Within B3LYP, a neutral Ga vacancy defect (Vac_Ga) in delafossite CuGaO2 (space group R-3m) (28-site supercell) is found to have a calculated maximum gap around the Fermi energy of 1.496 eV, a calculated E_gap (HOMO-LUMO) of 0.000 eV, a net spin magnetisation per cell of 3 Bohr magnetons and a largest atomic spin magnetic moment of 0.435 Bohr magnetons. As measured, undoped CuGaO2 (R-3m) has a band gap of 2.55 eV (powder, optical absorption).
Within DFT-PBEsol, a substitutional N impurity at the O site (N_O) (site 3 of 4) in orthorhombic LaTaO4 (substituted fraction x = 1/16) is found to have a calculated maximum gap around the Fermi energy of 2.114 eV and a calculated E_gap (HOMO-LUMO) of 0.258 eV.
A neutral O vacancy defect (Vac_O) (site 4 of 5) in In2GeSiO7 (space group Cm) (33-site supercell) was studied in HSE06@PBE, where its calculated maximum gap around the Fermi energy equals 2.401 eV and its calculated E_gap (HOMO-LUMO) equals 2.401 eV.
Sb substituting for Ge (site 1 of 3) in SnGe3Si2N8 (space group Pm) (1 in 6) was studied in r2SCAN+D3(BJ), where its calculated maximum gap around the Fermi energy equals 1.613 eV and its calculated E_gap (HOMO-LUMO) equals 0.000 eV.